Cu3Al5 [P-6m2] by DFT-HSE06 => ΔH_f -0.08 eV atom⁻¹
In2Mg [I4/mcm] by DFT-r2SCAN => volumetric mass density 5.635 g/cc, mean nearest-neighbor separation 3.030 angstrom, lattice parameter a 7.151 angstrom, lattice parameter c 5.854 angstrom, ⟨d_NN⟩ (Mg site, 2-fold coordination) 2.927 angstrom
InSb-IV [Cmcm], +2.4% uniaxial strain along [100] by DFT-PBEsol (remark: without LO-TO splitting) => highest-frequency Γ mode without LO–TO splitting 135 1/cm [lab value: unstrained InSb (zincblende, F-43m): highest zone-centre phonon = 179.6 cm⁻¹ (300 K, polarized micro-Raman)]
BaLa2HfO6 [R3] by DFT-PBEsol => atomic volume 16.5 Å^3/atom